Computed values

r2SCAN run on CaB5As (P4mm) finished: spectral width of the hyperbolic region = 0.94 eV, CIELAB chroma C*ab = 8, lightness in CIE L*a*b* colour space = 70, color coordinate a* = 0.00, CIELAB b* = 8, smallest principal value of ħω_p = 2.76 eV
HSE06 run on CsAgCl3 (I4/mmm) finished: theoretical E_gap = 0.00 eV
PBE run on NaPoI (P4/nmm) finished: total magnetic moment per atom = 0.00 Bohr magnetons per atom
r2SCAN run on V2IrBe3 (R-3m) finished: total magnetic moment per atom = 0.00 Bohr magnetons per atom
r2SCAN+rVV10 run on Sr3BiN (Pm-3m) finished: total magnetic moment per atom = 0.00 Bohr magnetons per atom
r2SCAN run on BaIn6Ge2 (P4/mmm) finished: planar-surface αs = 24 %, plasmonic quality factor −ε1/ε2 at 532 nm = 0.88, optical reflectivity at a wavelength of 532 nm = 73 %, visible light transmittance of a film 10 nm thick = 16 %, absolute reflectance anisotropy between polarizations at 532 nm = 8 points
HSE06+D3 run on CdSb2Po2Br4 (P3m1) finished: theoretical E_gap = 0.99 eV
r2SCAN+rVV10 run on Pt3Au4Sn7 (R-3m) finished: total magnetic moment per atom = 0.00 Bohr magnetons per atom
r2SCAN run on CsNaCdO2 (I-4m2) finished: total magnetic moment per atom = 0.00 Bohr magnetons per atom
r2SCAN+rVV10 run on HgIF (R3m) finished: formation energy per atom = -0.92 eV/atom
r2SCAN run on K2PdBr4 (P4/mmm) finished: volume = 34.1 A^3/atom; vs experiment: volume = 33.79 Å³/atom (diffraction)
r2SCAN run on RbAu (Pm-3m) finished: ρ = 6.82 g/cm³, energy relative to the most stable decomposition products = 24 meV/atom, cohesive energy (E_coh) = 2.39 eV/atom; vs experiment: density = 6.78 g/cm³ (CsCl type)
r2SCAN run on Na2LiAu (Cmme) finished: planar-surface αs = 18 %, plasmonic quality factor −ε1/ε2 at 555 nm = 3.38, optical reflectivity at a wavelength of 555 nm = 84 %, visible light transmittance of a film 10 nm thick = 66 %, absolute reflectance anisotropy between polarizations at 555 nm = 17 points
r2SCAN run on bcc Fe (Im-3m) finished: ρ = 7.88 g/cm³, energy relative to the most stable decomposition products = 0 meV/atom, cohesive energy (E_coh) = 4.66 eV/atom, Fermi-level density of states = 0.73 per eV per atom; vs experiment: density = 7.9 g/cm³ (α bcc), cohesive energy = 4.28 eV per atom (bcc, extrapolated to 0 K)
Boltzmann equation in r2SCAN run on YbTh(PO4)2 (Pc), temperature: 300 finished: Tr(κL)/3 (r2SCAN, T = 300 K) = 2.27 W/mK, minimum principal component of κph(300 K) from the BTE at the r²SCAN level = 1.87 W/mK, anisotropy factor κ_lat(max)/κ_lat(min) at room temperature from the BTE with the r2SCAN meta-GGA = 1.44, r2SCAN average phonon linewidth-to-frequency ratio at room temperature = 2.2 %, fractional contribution of intermode tunnelling to κph at room temperature from the phonon Boltzmann equation in r2SCAN = 13 %
r2SCAN run on ScMgB (P-3m1) finished: room-temperature resistivity = 18.7 μΩ·cm